Simulation summary

compound, space group, system, method, remark, mean atomic volume [Å^3/atom], measured
Nb6Cr5Ni, Immm, -2.4% uniaxial strain along [001], HSE06 hybrid DFT, -, 14.4, -
Y3CoGaS7, P63, spins ferromagnetic, DFT (PBEsol), doubtful, 19.3, -
Sc3Ga2Al2N7, R3m, -, PET-OMat-S (machine-learned potential), -, 10.1, -
Ge1 Pd1 Ti1, P-62m, uniaxially strained by +0.8% along [0001], DFT (PBEsol), -, 15.3, "unstrained Ge1 Pd1 Ti1 (P-62m): volume = 15.52 Å³/atom (293 K, diffraction)"
Fe7 O12 Sr1, Im-3, -, DFT (PBEsol), -, 9.1, -
Mo3 S8 V1, Pmm2, -, rVV10, -, 18.3, -
Ba2FeNi3P8, P-4m2, -, DFT (PBEsol), -, 17.1, -
K2Li4LuScSb4, C2/m, -, HSE06 hybrid DFT, -, 26.4, -
L10 CoPt, -, -2.25% equibiaxial strain in (001), r2SCAN meta-GGA, -, 13.0, unstrained CoPt (P4/mmm): volume = 13.34 Å³/atom (diffraction)
Sc5GaN6, C2/m, +3% biaxial strain in the (001) plane, DFT (PBEsol), -, 11.5, -
Li5NBr2, Immm, -, HSE06 hybrid DFT, -, 17.1, -
Co1 Si1 Ta1, F-43m, -, r2SCAN meta-GGA, -, 14.6, -
Ge2 Sb1 Sc1 Te5, P3m1, +1% equibiaxial strain in (0001), r2SCAN+rVV10, -, 29.4, -
Al1 B4 Ti1, P6/mmm, -1.5% equibiaxial strain in (11-20), DFT (PBEsol), -, 8.2, -
Al4 C1 O4, Cmc2₁, uniaxially strained by +0.5% along [100], r2SCAN meta-GGA, -, 12.4, unstrained Al4 C1 O4 (Cmc21): volume = 12.46 Å³/atom (diffraction)
Co8 In3 Mn4 Zn1, Pm-3m, -0.5% equibiaxial strain in (110), DFT (PBEsol), -, 12.2, -